{"compound": "NaCl-type NaI", "system": "on the r2SCAN+rVV10 structure", "method": "diffusion Monte Carlo", "energy of cohesion [eV/atom]": 2.76, "lab value": "cohesive energy 120.2 kcal/mol"}
{"compound": "rutile OsO2", "method": "HSE06+D3", "cell parameter a [Å]": 4.476, "c lattice constant [Å]": 3.162, "lab value": "a = 4.51, c = 3.19 Å (tetragonal)"}
{"compound": "monoclinic CuF2", "space_group": "P21/c, #14", "method": "r2SCANh", "μ_spin(Cu) [Bohr magnetons]": 0.80, "lab value": "ordered moment 0.75 μB (monoclinic distorted rutile, for Cu, neutron powder diffraction)"}
{"compound": "RuSe2", "space_group": "Pa-3, #205", "system": "on the r2SCAN structure", "method": "HISS", "computed energy band gap [eV]": 1.74, "lab value": "band gap 0.9 eV"}
{"compound": "B2 CsBr", "method": "r²SCAN", "highest Γ phonon frequency (with NAC) [cm⁻¹]": 109, "LO phonon frequency at Γ [cm⁻¹]": 109, "lab value": "zone-centre LO phonon 112 cm⁻¹ (infrared reflectivity oscillator fit)"}
{"compound": "1T-ZrS2", "space_group": "P-3m1", "method": "PET-MAD, harmonic, on a structure that the potential relaxed and DFT didn't", "remark": "without LO-TO splitting", "highest-frequency Γ mode without LO–TO splitting [cm⁻¹]": 322, "lab value": "highest zone-centre phonon 332.7 cm⁻¹ (1T trigonal (phase I), powder, Raman scattering)"}
{"compound": "perovskite RbMnF3", "space_group": "Pm-3m", "method": "B3LYP", "computed direct gap E_g^dir [eV]": 5.64}
{"compound": "Heusler Pd2HfAl", "space_group": "Fm-3m", "method": "MACE-MPA-0 (a learned potential that was trained on PBE), at its own relaxed structure and not DFT's", "formation enthalpy [eV/atom]": -0.83}
{"compound": "Cd2SiO4", "space_group": "Fddd, #70", "method": "RPBE", "formation enthalpy [eV/atom]": -1.69}
{"compound": "Ca3ZrSi2O9", "space_group": "P21/c", "method": "GGA-PBE", "cell parameter a [Å]": 7.431, "b lattice parameter [Å]": 10.303, "c lattice constant [Å]": 10.505, "crystallographic angle β [°]": 91.17}
{"compound": "LaB6", "space_group": "Pm-3m, #221", "method": "HSE06+D3", "elastic constant C33 [GPa]": 523, "elastic constant C44 [GPa]": 98.9, "elastic constant C66 [GPa]": 98.9, "lab value": "C44 84 GPa (single crystal, 200 K, ultrasonic)"}
{"compound": "Al2Fe3Si4", "space_group": "Cmcm, #63", "method": "OFR2", "net spin moment [Bohr magnetons per atom]": 0.00}
{"compound": "spinel Fe2ZnO4", "space_group": "Fd-3m, #227", "method": "HSE06+D3", "remark": "the highest of several", "LO phonon frequency at Γ [cm⁻¹]": 657}
{"compound": "NaSb", "space_group": "P21/c, #14", "method": "AM05", "V/N [Å^3/atom]": 29.7, "lab value": "volume 29.80 Å³/atom (diffraction)"}
{"compound": "CsCl-type AuCs", "space_group": "Pm-3m, #221", "method": "r2SCAN-L", "cell parameter a [Å]": 4.294, "lab value": "a = 4.262 Å (CsCl type)"}
{"compound": "Cs2SnP2Se6", "space_group": "P21/c", "method": "vdW-DF2", "V/N [Å^3/atom]": 36.8, "lab value": "volume 32.97 Å³/atom (293 K, diffraction)"}
{"compound": "tetragonal WSi2", "space_group": "I4/mmm", "method": "BLYP", "elastic constant C33 [GPa]": 446, "elastic constant C44 [GPa]": 166, "elastic constant C66 [GPa]": 163, "lab value": "C33 552.3 GPa, C44 211.6 GPa, C66 217.5 GPa"}
{"compound": "pyrite-type NiSe2", "space_group": "Pa-3", "method": "rev-vdW-DF2", "cell parameter a [Å]": 5.908, "lab value": "a = 5.95 Å (pyrite type)"}
{"compound": "Ta2Ba3Se9", "space_group": "P21/c, #14", "method": "GGA-PBEsol", "cell parameter a [Å]": 7.252, "b lattice parameter [Å]": 12.325, "c lattice constant [Å]": 17.451, "crystallographic angle β [°]": 97.35, "lab value": "a = 7.358, b = 12.374, c = 17.593 Å (monoclinic Ba3TM2Se9 type, 273 K, single-crystal XRD, on the paper's own axes)"}
{"compound": "cubic SrF2", "method": "PET-OMat, Reuss's bound at 300 K, on a structure that the potential relaxed and DFT didn't", "bulk modulus [GPa]": 60, "lab value": "bulk modulus 71.4 GPa (adiabatic)"}
{"compound": "cubic BAs", "space_group": "F-43m", "method": "LAK", "Γ-point TO mode frequency [cm⁻¹]": 701, "lab value": "zone-centre TO phonon 704 cm⁻¹ (zincblende, 11B-dominated mode in natural-isotope BAs, no LO-TO splitting observed, Raman spectroscopy)"}
{"compound": "C15 Rh2La", "method": "GGA-PBEsol", "V/N [Å^3/atom]": 18.1, "lab value": "volume 18.63 Å³/atom (diffraction)"}
{"compound": "CdCl2-type NiI2", "space_group": "R-3m, #166", "method": "PBE+U", "static dielectric constant ε_0": 6.8, "lab value": "static permittivity 8 (in the basal plane, infrared reflectivity)"}
{"compound": "WOCl4", "space_group": "I4, #79", "method": "vdW-DF2", "formation enthalpy [eV/atom]": -1.50, "lab value": "formation enthalpy -671.1 kJ/mol, or -1.159 eV/atom (tetragonal, 298 K)"}
{"compound": "inverse spinel In2MgS4", "space_group": "Imma, #74", "method": "GGA-PBE", "cell parameter a [Å]": 7.721, "b lattice parameter [Å]": 7.648, "c lattice constant [Å]": 10.818}
{"compound": "K2B4O7", "space_group": "P-1, #2", "method": "HSE06+D3", "formation enthalpy [eV/atom]": -2.54, "lab value": "K2B4O7 (phase not stated): formation enthalpy -796.9 kcal/mol, or -2.658 eV/atom (polycrystal, 298 K, solution calorimetry)"}
{"compound": "scacchite (MnCl2)", "space_group": "R-3m, #166", "method": "LAK", "V/N [Å^3/atom]": 23.5}
{"compound": "NH6AsO4", "space_group": "I-42d", "method": "r2SCAN+D3", "cell parameter a [Å]": 7.571, "c lattice constant [Å]": 7.652, "lab value": "a = 7.694, c = 7.72 Å (tetragonal, paraelectric, 298 K)"}
{"compound": "SnCaSiO5", "space_group": "C2/c, #15", "method": "PBE0", "formation enthalpy [eV/atom]": -2.60}
{"compound": "tetragonal SrC2", "space_group": "I4/mmm", "method": "HSEsol", "V/N [Å^3/atom]": 18.5, "lab value": "volume 19.09 Å³/atom (diffraction)"}
{"compound": "zinc-blende BP", "space_group": "F-43m", "method": "vdW-DF-cx", "modulus of elasticity in shear (isotropic) [GPa]": 161, "isotropic Young's modulus [GPa]": 364, "polycrystalline Poisson's ratio ν": 0.132, "elastic constant C11 [GPa]": 339, "elastic constant C12 [GPa]": 77.7, "elastic constant C13 [GPa]": 77.7, "lab value": "shear modulus 136 GPa, Young's modulus 362 GPa (polycrystal, nanoindentation), Poisson's ratio 0.19, C11 354 GPa (single crystal, picosecond interferometry at room temperature), C12 83 GPa (single crystal, picosecond interferometry at room temperature)"}
{"compound": "alpha-VNaO3", "space_group": "C2/c, #15", "method": "r2SCANh", "V/N [Å^3/atom]": 13.8, "lab value": "VNaO3 (Cc): volume 13.74 Å³/atom (diffraction)"}